DFT results

We ran r2SCAN meta-GGA on Sc3AuZn2N (Fd-3m) and found that its bulk modulus is 121 GPa.
When Li2Mg5Ga4Te12 (I-4) is calculated with HSE06 hybrid DFT, the calculated band gap is 2.38 eV.
We ran the study of a defect (r2SCAN+rVV10, against HSE06's band edges, with one trapped carrier's self-interaction removed) on Li at the Be position (Li_Be) in Be2MgSe4Zn (Pc) and found that its defect's formation energy in mid-gap, under the growth that favours it is -0.27 eV.
We ran r2SCAN+U on CrGa3O6 (I-4m2) and found that its formation energy is -2.21 eV per atom.
We ran r2SCAN meta-GGA on the (110) wurtzite-derived Mg2N3Sb surface (Cmc21) and found that its surface energy is 1.75 J/m².
When the (11-1) BaClF15Pd7 surface (Pm) is calculated with r2SCAN meta-GGA, the surface energy is 0.58 J/m².
When the (01-15) As2Ca2Cd2Se surface (R-3m) is calculated with r2SCAN+rVV10, the ionization potential is 4.25 eV.
We ran r2SCAN meta-GGA on GaIr9Si3Zn5 (P4mm) and found that its net magnetic moment is 0.00 μB per atom.
When ScSbO4 (I41md) is calculated with r2SCAN meta-GGA, the formation energy is -2.53 eV per atom.
We ran r2SCAN meta-GGA on Ni8OSe15 (Cm) and found that its density is 6.36 g/cm³ and its cohesive energy is 3.57 eV/atom.
When O10Pb3Ru3 (P-3m1) is calculated with r2SCAN meta-GGA, the volume is 12.8 Å³ per atom.
When LiMg2AlS4 (Pmn21) is calculated with r2SCAN meta-GGA, the formation energy is -1.56 eV per atom.
When the (010) NbOsTi4 surface (C2/m) is calculated with r2SCAN meta-GGA, the work function is 4.30 eV.
We ran r2SCAN meta-GGA on BaC4K3N5O3 (P1) and found that its density is 2.67 g/cm³, its energy above competing phases is 72 meV/atom and its cohesive energy is 5.23 eV/atom.
We ran r2SCAN+rVV10 on SrTm2Se4 (Pnma) and found that its formation energy is -2.28 eV per atom.
We ran r2SCAN+U on the neutral O vacancy (V_O) in CoO12Rb2Te2W (C2/m) (μ_O at the O-rich limit) and found that its formation energy is 1.10 eV.
We ran r2SCAN+rVV10 on cristobalite-type AsBO4 and found that its formation energy is -1.86 eV per atom.
We ran r2SCAN meta-GGA on Gd8Fe7O24 (P-1) and found that its bulk modulus is 160 GPa.
When B4TiW2 (Immm) is calculated with r2SCAN meta-GGA, the formation energy is -0.69 eV per atom.
When N4NbY3 (Cmmm) is calculated with r2SCAN meta-GGA, the formation energy is -1.73 eV per atom.
When Na2O24Sr10Zn12 (P1) is calculated with r2SCAN meta-GGA, the net magnetic moment is 0.00 μB per atom.
When Hf9N6Pb4 (R-3m) is calculated with r2SCAN meta-GGA, the volume is 16.4 Å³ per atom.
When the (11-20) BeGaTi surface (P63/mmc) is calculated with r2SCAN meta-GGA, the work function is 4.75 eV.
We ran r2SCAN meta-GGA on GaRuSc2 (Fm-3m) and found that its volume is 17.4 Å³ per atom.
When Rb2TeSe3 (P21/c) is calculated with r2SCAN+rVV10, the formation energy is -0.83 eV per atom.
When FK (P63/mmc) is calculated with DD-r2SCANH, the calculated band gap is 12.00 eV. Experimentally, FK (Fm-3m) has a band gap of 10.9 eV.
We ran r2SCAN+rVV10 on CsAlS4 (P4/ncc) and found that its volume is 27.7 Å³ per atom.
When CsAlF4 (I41/a) is calculated with r2SCAN meta-GGA, the net magnetic moment is 0.00 μB per atom.
We ran r2SCAN meta-GGA on Nb3O20Ru7 (Pmmn) and found that its volume is 10.9 Å³ per atom.
We ran r2SCAN meta-GGA on the neutral O vacancy (Vac_O) in AsO5V (P4/n) and found that its change of the net moment by a vacancy is 0.00 μB.
We ran r2SCAN+rVV10 on InGaSe3 (P31c) and found that its barrier to sliding is 0.50 meV/Å².
When KMg4N2NaP4Th2 (P4mm) is calculated with r2SCAN+rVV10, the shear modulus is 31 GPa and the Young's modulus is 79 GPa.